First-principles data

According to PBE+U, Li$_{3}$Cr$_{2}$MnO$_{6}$ [P$\bar{1}$, No. 2] has a largest spin moment on one atom of 3.840 μB. At the DFT-LDA level, ZrTa$_{2}$ [I4/mmm, No. 139] (-3% uniaxial strain along [001]) shows a volume of 18.4 Å³ per atom. At the WC level, PdRhCo4Pt2 [P2/m] shows a density of states within about 0.2 eV of the Fermi level of 1.108 states/eV per atom, a spin polarisation near the Fermi level of -57.80 % and a largest spin moment on one atom of 1.898 μB. At the r2SCAN meta-GGA level, Ga$_{2}$B$_{3}$As$_{5}$ [R3m, No. 160] shows a formation energy of -0.03 eV per atom. At the DFT (PBEsol) level, Ag$_{2}$CoBi [Fm$\bar{3}$m, No. 225] (remark: doubtful) shows a density of states within about 0.2 eV of the Fermi level of 1.486 states/eV per atom, a mean Fermi velocity of 1.830 10⁵ m/s and a spin polarisation near the Fermi level of -80.37 %. At the optB88-vdW level, B2 AlRu [Pm-3m] (on the lattice of TiRu) shows a density of states within about 0.2 eV of the Fermi level of 0.896 states/eV per atom, a mean Fermi velocity of 5.008 10⁵ m/s, a shear modulus (Hill average) of 80.19 GPa, a Young's modulus (Hill average) of 202.7 GPa, an elastic constant C11 of 234.0 GPa and an elastic constant C12 of 97.71 GPa. In experiments on unstrained AlRu (Pm-3m), the shear modulus is 106 GPa (polycrystal, experimental column of Table 8). In experiments on unstrained AlRu (B2, Pm-3m), the Young's modulus is 267 GPa. At the PET-OMat-S (machine-learned potential) level, LiPt$_{2}$In$_{3}$ [R3m, No. 160] (remark: without LO-TO splitting) shows a highest zone-center phonon frequency of 258 cm⁻¹. At the DFT (PBEsol) level, InAu$_{3}$O$_{2}$ [Pmma, No. 51] (remark: doubtful: it includes the strain energy of another functional's geometry) shows a formation energy of -0.06 eV per atom. At the vdW-DF-cx level, zirconium monosilicide (ZrSi) [P6$_{3}$/mmc, No. 194] shows an energy relative to the Pnma structure of 785.8 meV/atom. At the DFT (PBE) level, Ga$_{3}$NPAs [Cm, No. 8] (-1% biaxial strain in the (001) plane) shows a density of states within about 0.2 eV of the Fermi level of 0.019 states/eV per atom. According to GLLB-SC, In$_{3}$BP$_{4}$ [P$\bar{4}$3m, No. 215] (at 0.5 GPa) has a mean electron effective mass of 0.27 electron masses. At the DFT (PBEsol) level, stishovite (silica) [P4$_{2}$/mnm, No. 136] (+0.75% shear strain between [110] and [001]) shows a mean electronic relative permittivity of 3.466. In the lab, unstrained SiO2 (α-quartz, P3121) shows an electronic permittivity of 2.4. At the WC level, WCu$_{5}$ [R$\bar{3}$c, No. 167] shows a density of states within about 0.4 eV of the Fermi level of 0.694 states/eV per atom. At the DFT (PBE) level, a sheet of GeSb2Te4 (+2% biaxial strain in its plane) shows a mean distance to the nearest neighbour of 3.004 Å, a height between the outermost atoms of 10.94 Å, a shortest distance from Te to its first shell of neighbours of 2.860 Å and a longest distance from Te to its first shell of neighbours of 3.327 Å. At the SevenNet-l3i5+D3(BJ) (machine-learned potential) level, Sc2YAlO6 [P-6m2] shows a lowest optical phonon at the zone centre (negative if imaginary) of -152.1 cm⁻¹. At the DFT (PBE) level, Sc2O3 [Pbcn] shows a mean electron effective mass of 1.47 electron masses.